First-principles data

Within PET-OMat-S (machine-learned potential), MgCr₂O₄ (I4₁/amd) (remark: doubtful) is found to have a volume of 10.9 Å³ per atom. Measurements on it find a volume of 10.31 Å³/atom (diffraction).
Mg₃Ir (P6₃/mmc) (+1.5% (0001) biaxial strain) was studied in PET-OMat-S (machine-learned potential), where its volume equals 19.2 Å³ per atom. In experiments on unstrained Mg3Ir (P63/mmc), the volume is 18.43 Å³/atom (diffraction).
Ho₂Ni₇CdP₃ (I-4m2) was studied in DFT (PBE), where its volume equals 14.2 Å³ per atom.
AlCu (Pm-3m) (relaxed from the CsCl structure type) was studied in WC, where its volume equals 12.9 Å³ per atom. Experimentally, AlCu (C2/m) has a volume of 14.03 Å³/atom (diffraction).